First-principles data

crystal & symmetry & system & functional & remark & result & experiment \\
\hline
N-phase sodium niobium oxide & - & - & HSE06@PBE & - & computed band gap 4.71 eV & NaNbO3 (orthorhombic perovskite, Pbcm): band gap 3.45 eV \\
lead dichloride (PbCl₂) & - & atomically thin sheet & PBEsol & - & electron affinity 4.27 eV & - \\
4H-SiC & P63mc & -1.6% biaxial strain in the (0001) plane & PBEsol & - & electron effective mass 0.34 m_e & unstrained SiC (4H, P63mc): electron mass 0.4 m_e (per valley with 3 valleys, used for Richardson constant on (0001)) \\
monoclinic GaN₄ScY₂ & P2/m & - & r2SCAN & - & computed band gap 0.95 eV & - \\
CsLiNb2S6 & R32 & - & LDA & - & computed band gap 0.00 eV & - \\
CaCdCl₄ & - & atomically thin sheet, at the lattice parameters of CaZnCl₄ & MACE-MPA-0 (machine-learned potential) & without LO-TO splitting & highest zone-center phonon 276 cm-1 & - \\
Sn2GeSiO8 & C2 & - & PBE & doubtful & hole mass (harmonic mean over directions) 4.653 m_e & - \\
rhombohedral FeIn₂O₆Ru & R3 & at the lattice parameters of Bi₂RuFeO₆ & PBEsol & doubtful & mean distance to the nearest neighbour 2.054 Å; mean distance from the In site to its 6 nearest neighbours 2.266 Å & - \\
vacancy-ordered double perovskite cesium hexachlorotellurate & Fm3̄m & - & LDA & - & lowest optical phonon at the zone centre (negative if imaginary) 56.69 cm⁻¹ & - \\
beta-silicon nitride & P6₃/m & (0001) in-plane biaxial strain of +1.2% & SevenNet-l3i5 (machine-learned potential) & - & volume 10.8 Å³/atom & unstrained Si3N4 (P63/m): volume 10.39 Å³/atom (150 K, diffraction) \\
orthorhombic Fe₂O₉SrTa₂ & Cmc2₁ & - & PBE+U & - & largest spin moment on one atom 4.200 μB & - \\
Sb₂SeTe₂ & - & atomically thin sheet & PBEsol & - & lattice constant a 4.151 Å; lattice constant b 9.619 Å; mean distance to the nearest neighbour 2.808 Å; height between the outermost atoms 6.609 Å & - \\
HfPtS₂Se₂ & - & atomically thin sheet & GLLB-SC & - & computed band gap 1.07 eV & - \\
tetragonal BaF₁₁FeTi₂ & I4/m & - & PBE+U & - & formation energy -3.51 eV/atom & - \\
trigonal Ba₂N₂O₁₂Si₆Sr & P3 & at a pressure of 3 GPa & PBEsol & - & volume 12.8 Å³/atom & - \\
B2 CoFe & Pm-3m & at 5 GPa & PBEsol & - & volume 10.9 Å³/atom & CoFe (Pm-3m) at ambient pressure: volume 11.66 Å³/atom (diffraction) \\